Calculated properties

δ-NbNi3
functional: revTPSS
ΔEf: -0.31 eV/atom
measured: formation enthalpy -130 kJ/mol (give or take 0.049, by calorimetry)